First-principles data

Formula  Space group  Case  expt.  Functional  Cell volume per atom [Å³ per atom]
triclinic La₁₀Bi₈O₂₇  P1, #1  -  -  r2SCAN  18.2
trigonal MgZnGa₂Al₂Te₂Se₆  P3̄m1, #164  -  -  r2SCAN+rVV10  25.4
rhombohedral SrSi₂S₅  R3̄c, #167  -  -  r2SCAN  23.8
Li2Mg2Hg3Al2S9  P1  -  -  r2SCAN+rVV10  22.1
Cs3TlMo2(SO4)6  P-3  -  -  r2SCAN+U  16.1
orthorhombic BaMnF₄  Cmc2₁, #36  -  volume 15.93 Å³/atom (245 K, diffraction)  r2SCAN+U  15.9
K2FeGeSi2O9  P-1  -  -  r2SCAN+U  13.0
ZnGa2GeAs4  I-42m  -  -  HSE06  22.9
K2BaO2  P-3m1  -  -  r2SCAN+rVV10  20.7
orthorhombic Cs₆Li₅AlAs₂Te₂S₂  Pccm, #49  -  -  r2SCAN+rVV10  29.6
monoclinic Na₂ScSbTe₄  P2/m, #10  -  -  r2SCAN+rVV10  29.8
monoclinic Ca₃Pb₆Sb₆H  Cm, #8  non-spin-polarized  -  r2SCAN  31.8
trigonal InSiSe₃  P3̄1m, #162  -  -  r2SCAN+rVV10  25.0
rhombohedral InN  R3m, #160  -  InN (P63mc): volume 15.39 Å³/atom (diffraction)  r2SCAN+rVV10  15.5
tetragonal Hf₂Os₄AlSb  P4/mmm, #123  -  -  r2SCAN  16.0
cubic Ba₄Be₄Ge₁₉  I4̄3m, #217  -  -  r2SCAN  21.2